DFT results

We ran B3LYP on CdI2-type magnesium diiodide (space group No. 164) (remark: it relaxed far from the starting structure) and found that its formation energy is -1.25 eV/atom. In the lab, it shows a formation enthalpy of -364.1 kJ/mol (quoted from a thermochemical compilation).
We ran r2SCAN meta-GGA on SmScO3 (space group Pnma) (remark: of the electrons alone, at long wavelengths) and found that its refractive index is 2.11 and its birefringence is 0.0572. Experimentally, SmScO3 (Pnma) has a refractive index of 2.07 (film, ellipsometry at 400 nm).
When marcasite-type osmium diphosphide is calculated with r2SCAN meta-GGA, the volume is 14.8 Å³/atom. Experimentally, it has a volume of 14.64 Å³/atom (diffraction).
When cubic titanium(IV) carbide is calculated with optB86b-vdW, the lattice constant a is 4.316 Å. In the lab, it shows a = 4.319 Å (NaCl type).
We ran revPBE+D3 on KAg2PS4 (space group I-42m) and found that its volume is 21.4 Å³/atom. Measurements on it find a volume of 22.56 Å³/atom (diffraction).
When As2 Li1 Sn2 (space group No. 166) is calculated with r2SCAN meta-GGA, the formation energy is -0.29 eV/atom.
When cubic perovskite barium iridium trioxide is calculated with MS2, the spin moment of Ir is 0.00 μB.
When Na1 O6 Sc1 Se2 (space group No. 62) is calculated with PBE+D3, the volume is 14.4 Å³/atom. Experimentally, it has a volume of 14.24 Å³/atom (298 K, diffraction).
We ran r²SCANh on fluorite-type AuIn₂ and found that its Debye temperature is 174 K. When it is measured, the Debye temperature is 187 K (CaF2 type, calorimetric, from 1.4-4.2 K heat capacity, low-temperature calorimetry).
When Ba1 Mn2 P2 (space group No. 139) is calculated with revTPSS (remark: in its own antiferromagnetic order), the net magnetic moment is 0.00 μB/atom.
We ran BLYP on Ba1 Gd2 O5 Zn1 (space group No. 62) and found that its electronic permittivity is 4.67.
When alpha-dibismuth tritelluride is calculated with HSE06 hybrid DFT, the calculated least direct gap is 1.17 eV. Experiment gives it a smallest direct gap of 0.18 eV.
When elemental rhodium is calculated with vdW-DF3-opt2, the longitudinal speed of sound is 6.30 km/s, the transverse speed of sound is 3.61 km/s and the Debye temperature is 496 K. As measured, it has a longitudinal speed of sound of 6190 m/s, or 6.19 km/s, a transverse speed of sound of 3470 m/s and a Debye temperature of 500 K (fcc, calorimetric, low-temperature limit).
When cubic perovskite rubidium cobalt trifluoride is calculated with rVV10 (remark: without LO-TO splitting), the highest zone-center phonon frequency is 374 cm-1. Experiment gives it a highest zone-centre phonon of 372.6 cm⁻¹ (infrared reflectivity fit).
We ran r²SCAN+rVV10 on zinc-blende copper monochloride and found that its cohesive energy is 3.30 eV per atom. In the lab, it shows a cohesive energy of 596 kJ/mol, or 3.09 eV per atom (heats of formation).
When O18 Se5 Sr2 V3 (space group No. 62) is calculated with PBE+D3 (remark: in its own antiferromagnetic order), the net magnetic moment is 0.00 μB/atom.
We ran LC-ωPBE on Bi3O4Cl (space group C2/c) (on the r2SCAN structure) and found that its calculated band gap is 8.45 eV. Experimentally, it has a band gap of 3.16 eV (powder, optical absorption edge).
When 1:2 ordered perovskite barium magnesium niobium oxide is calculated with PBE+D3, the static dielectric constant is 42.9. Measurements on it find a static permittivity of 32 (microwave measurement).
When antifluorite sodium monosulfide (space group No. 225) is calculated with r2SCAN meta-GGA, the formation energy is -1.29 eV/atom. Experiment gives Na2S (Fm-3m) a formation enthalpy of -372 kJ/mol (cubic, 298 K).
We ran an optimally tuned hybrid with spin-orbit coupling on B2 Cs1 Nb1 O6 (space group No. 31) (r²SCAN-relaxed geometry) and found that its calculated band gap is 5.76 eV.
When β-magnesium molybdate is calculated with vdW-DF2, the volume is 14.2 Å³/atom. Experimentally, it has a volume of 13.23 Å³/atom (293 K, diffraction).
We ran SCAN on InTe (space group Fm-3m) (remark: the same as its TO mode, since it is a metal in this method) and found that its LO phonon at Γ is 83.3 cm⁻¹.
We ran r²SCAN0 on galaxite (manganese(II) aluminate) and found that its volume is 9.7 Å³/atom.
We ran BEEF-vdW on Cs2CuCl4 (space group Pnma) and found that its isotropic shear modulus is 3.94 GPa, its isotropic Young's modulus is 10.6 GPa, its isotropic Poisson's ratio is 0.345, its elastic constant C11 is 19.9 GPa, its elastic constant C12 is 6.2 GPa and its elastic constant C13 is 8.6 GPa.